Cd4As2Br3 (Pa-3): theory against experiment

Lattice constant a. Calculations give 12.54 Å with revPBE+D3, 12.86 Å with HSE06 hybrid DFT, 12.74 Å with r2SCAN meta-GGA, 12.85 Å with PBE0, 13.06 Å with BEEF-vdW, 12.73 Å with AM05, 13.25 Å with vdW-DF2, 12.94 Å with DFT (PBE), 12.73 Å with r2SCAN0, 12.42 Å with DFT-LDA, 12.99 Å with LAK, 12.81 Å with r2SCAN-L, 12.61 Å with DFT (PBEsol) and 12.54 Å with HSE06+D3. Experiment gives 12.625 Å (150 K, diffraction).

Volume. Calculations give 28.64 Å³/atom with r2SCAN0, 32.17 Å³/atom with RPBE, 27.88 Å³/atom with DFT (PBEsol), 29.56 Å³/atom with HSE06 hybrid DFT, 28.73 Å³/atom with r2SCAN meta-GGA, 29.43 Å³/atom with rVV10, 28.66 Å³/atom with AM05, 29.44 Å³/atom with PBE0, 30.46 Å³/atom with LAK, 27.9 Å³/atom with HSEsol, 29.21 Å³/atom with r2SCAN-L, 26.59 Å³/atom with DFT-LDA, 31.63 Å³/atom with revPBE and 30.11 Å³/atom with DFT (PBE). Measurements give 27.95 Å³/atom (150 K, diffraction).